Calculated properties

Crystal	Symmetry	Functional	Result	experiment
AgCrO4	P2_1/c, monoclinic	DFT (r2SCAN)	4d-projected electron count per Ag site in the occupied bands 9.3; band center ε_4d − E_VBM of occupied Ag states -2.82 eV; 3d-projected electron count per Cr site in the occupied bands 3.9; band center ε_3d − E_VBM of occupied Cr states -4.13 eV; 2p-projected electron count per O site in the occupied bands 4.7; band center ε_2p − E_VBM of occupied O states -2.91 eV	-
LaNi3Zn2	P6/mmm	DFT (r2SCAN)	hyperbolic bandwidth 0.00 eV; mean interband ε″ (800–2500 nm) 44	-
Zr2Ta3Ge4	P21/c	DFT (r2SCAN)	ρλ along the worst axis 25.1 ×10⁻¹⁶ Ω m²	-
Ag3AuSe2	R32	DFT (r2SCAN)	calculated SOC-corrected minimum direct gap 0.69 eV	Ag3AuSe2 (I4132): band gap 0.9 eV (powder, diffuse reflectance)